Computed values

GaS, two-dimensional (2D) nanosheet, biaxial strain ε_∥ = +4.8% by DFT (PBE) → calculated band gap 1.31 eV
Ba4P2FCl [C2/m, no. 12], biaxial ε_∥ = -0.5%, (010) plane by HSE06@PBE → calculated band gap 1.75 eV
Cu4SbAs [P4mm, no. 99] by optB88-vdW → calculated band gap 0.00 eV
Mg2CrMoO8 [Amm2, no. 38], -2.25% strain applied along the [100] axis by HSE06 hybrid DFT (remark: doubtful: the run may have ended in a false, metastable or unconverged electronic or spin state) → calculated band gap 3.87 eV
ScIrPd [Imma, no. 74] by RPBE → calculated band gap 0.00 eV
Y2In3GaN6 [Pmm2, no. 25], P = 4 GPa by DFT (PBEsol) → calculated band gap 0.00 eV
Zn2SbBr [R3m, no. 160] by PBEsol+D3(BJ) → calculated band gap 0.00 eV
ScGaN2 [P3m1, no. 156], at the lattice parameters of ScInN2 by HSE06 hybrid DFT → calculated band gap 2.26 eV
rock-salt LiCl [Fm-3m, no. 225] by r2SCAN+rVV10 → calculated band gap 7.35 eV [measured: band gap 9.5 eV (NaCl structure, approximate value)]
double perovskite Ba2NiMoO6 [Fm-3m, no. 225], P = 4 GPa by DFT-LDA → calculated band gap 0.36 eV
ilmenite MgSnO3 by GW (G0W0 from PBE) → calculated band gap 4.82 eV [measured: MgSnO3 (phase not stated): optical gap 3.38 eV (film, direct allowed, spray-deposited from 1:1 Mg:Sn solution, annealed at 500 C, Tauc plot)]
Ta2S5 [Cmmm] by HSE06 hybrid DFT → calculated band gap 0.00 eV
GaAl2Bi3 [Imm2, no. 44], at the lattice parameters of GaAl2Sb3 by HSE06 hybrid DFT → calculated band gap 0.34 eV
Li2AuGe [F-43m], on the lattice of Li2AuSn by PBE+D3(BJ) → calculated band gap 0.00 eV
monoclinic In2Ge2O7 by PBE0@PBE → calculated band gap 4.23 eV [measured: band gap 4.43 eV]
VRu [Pm-3m, no. 221], at the lattice parameters of VFe by DFT-LDA → calculated band gap 0.00 eV [measured: unstrained VRu (CsCl type, Pm-3m): band gap 0 eV (a metal, no gap)]
Ge2Sn [I4/mmm, no. 139] by optB88-vdW → calculated band gap 0.00 eV
SnGe [Pm, no. 6], under +2.25% shear between [010] and [001] by vdW-DF-cx → calculated band gap 0.00 eV
rock-salt GaN [Fm-3m] by HSE06 hybrid DFT → calculated band gap 1.87 eV [measured: GaN (hexagonal): band gap 3.4 eV (298 K, direct, approximate)]
2H-Ge, under +1.2% shear between [11-20] and [0001] by DFT (PBE) → calculated band gap 0.00 eV
CuAu-ordered Ga2AsP [P-4m2, no. 115] by GW (G0W0 from PBE) → calculated band gap 1.73 eV [measured: Ga2AsP (alloy, F-43m): band gap 2.0 eV (300 K)]
CaMnSnO4 [Imma, no. 74], +3% strain along the [100] axis, no transverse cell relaxation by DFT-LDA → calculated band gap 0.00 eV
HfNbO4 [R-3m], +3.6% uniaxial strain along [0001], other dimensions held by DFT (PBE) → calculated band gap 0.00 eV
Al4TeSeS2 [P3m1, no. 156], P = 1.5 GPa by r2SCAN+D3(BJ) → calculated band gap 0.69 eV